Computed values

formula, space group, case, lab value, functional, remark, result
TlYS₂, "R3̄m, No. 166", -, -, r2SCAN+rVV10, -, formation energy from the elements -1.74 eV/atom
LuYNi₂, "Pmc2₁, No. 26", -, -, DFT (r2SCAN), -, bulk modulus 88 GPa
Mn₆FeAlSi₂, "P2₁, No. 4", -, -, DFT (r2SCAN), -, volumetric mass density 6.09 g/cm³; cohesive energy of the solid 3.91 eV/atom; total DOS at the Fermi energy 0.54 per eV per atom
Y2CuGe2, C2/m, -, -, DFT (r2SCAN), the magnetic order is undecided, maximum atomic magnetic moment μ_max 0.17 μB; μ_0M_s 0.07 T; absolute DOS spin polarization at EF 38 %
Sr2Bi2O4Te, I41/amd, -, -, r2SCAN+rVV10, -, formation energy from the elements -1.91 eV/atom
Cs₃Lu₂Mg₂Cl₁₃, "C2, No. 5", -, -, hybrid DFT (HSE06), -, theoretical minimum vertical gap between the valence and conduction bands 6.33 eV
MnH2, P42/mnm, -, -, DFT (r2SCAN), -, volumetric mass density 4.25 g/cm³; ΔE vs. competing phases 44 meV/atom; cohesive energy of the solid 2.63 eV/atom; total DOS at the Fermi energy 0.36 per eV per atom
Na₄Ca₃Pb₂O₉, "C2/m, No. 12", -, -, DFT (r2SCAN), -, atomic volume 13.1 Å³/atom
KLiNi₂O₄, "Cmcm, No. 63", -, -, r2SCAN+U, -, magnetization M 0.00 μB per atom
Na₂CdH₄, "Ama2, No. 40", -, -, DFT (r2SCAN), -, magnetization M 0.00 μB per atom
Sr₂FeAlO₆, "P4/mmm, No. 123", -, -, DFT (r2SCAN), -, atomic volume 10.8 Å³/atom
KCu2TaS4, Ama2, -, -, DFT (r2SCAN), -, magnetization M 0.00 μB per atom
Rb2NaTiF6, Immm, -, -, r2SCAN+U, -, formation energy from the elements -3.38 eV/atom
KNiO₂, "C2/m, No. 12", "double counting: following, kelvin: 600", -, "PBEsol+DMFT at 600 K, paramagnetic", -, paramagnetic bandgap Eg calculated with DMFT 0.2 eV; largest long-lived local moment along one axis in paramagnetic DMFT 1.0 μB; max. local √⟨m_z²⟩ (DMFT) 1.37 μB
Na₂Be₃H₈, "C2, No. 5", -, -, DFT (r2SCAN), -, atomic volume 10.8 Å³/atom
full-Heusler Ru₂NbGa, -, -, -, DFT-PBE, -, magnetization M 0.00 μB per atom
Lu₂Cu₂In, "P4/mbm, No. 127", -, -, DFT (r2SCAN), -, mean binding energy of hydrogen atoms occupying interstitial voids 0.60 eV/atom; volume expansion upon H insertion 2.7 %; inserted H per f.u. 2; ΔE vs. competing phases (H-filled host) 70 meV/atom; average binding energy Eb of the hydrogen filling the structure 0.60 eV
Sc2RuCu, Fm-3m, -, -, DFT (r2SCAN), -, magnetization M 0.00 μB per atom
CuUO₄, "P2₁/c, No. 14", -, -, DFT (r2SCAN), -, bulk modulus 119 GPa
Cr₂VO₆, "P4₂/mnm, No. 136", -, -, hybrid DFT (HSE06), -, bandgap calculated with the HSE06 hybrid functional 0.00 eV
MgFeO2(OH)2, P1, -, -, r2SCAN+rVV10, -, atomic volume 8.0 Å³/atom
3R-TaSe₂, "R3m, No. 160", -, -, optB86b-vdW, -, magnetization M 0.00 μB per atom
NiMnO₃, "P6₃22, No. 182", -, -, DFT (r2SCAN), -, volumetric mass density 5.51 g/cm³; ΔE vs. competing phases 149 meV/atom; cohesive energy of the solid 4.88 eV/atom
MnCN₂, "P6₃/mmc, No. 194", -, -, DFT (r2SCAN), -, atomic volume 11.4 Å³/atom
NiTeO3, Pnma, -, -, a study of an altermagnet's splitting in HSE06 (with r2SCAN's k-mesh correction), from a coarse k-mesh, average altermagnetic spin splitting (HSE06) 0.033 eV
double perovskite Ba₂LuRuO₆, -, -, -, DFT-PBE, -, volumetric mass density 7.42 g/cm³; ΔE vs. competing phases -57 meV/atom; cohesive energy of the solid 5.80 eV/atom
Li₂RuCdSn, "R3m, No. 160", -, -, r2SCAN+rVV10, -, magnetization M 0.00 μB per atom
TcAl₄, "Cm, No. 8", -, -, DFT (r2SCAN), -, magnetization M 0.00 μB per atom
rhombohedral Bi₂Te₃, -, -, "formation enthalpy -79.21 kJ/mol (powder, 298 K, EMF of concentration cells)", r2SCAN+D4, -, formation energy from the elements -0.27 eV/atom
LiSbO2, Pc, -, -, DFT-PBE, -, volumetric mass density 3.79 g/cm³; cohesive energy of the solid 4.23 eV/atom
chalcopyrite CuGaS₂, -, -, "band gap 2.43 eV (chalcopyrite, 300 K)", HSEsol, -, theoretical E_gap 2.20 eV
Ti₄NbAlTe₂, "C2/m, No. 12", -, -, DFT (r2SCAN), -, rigidity modulus 59 GPa; modulus of elasticity 154 GPa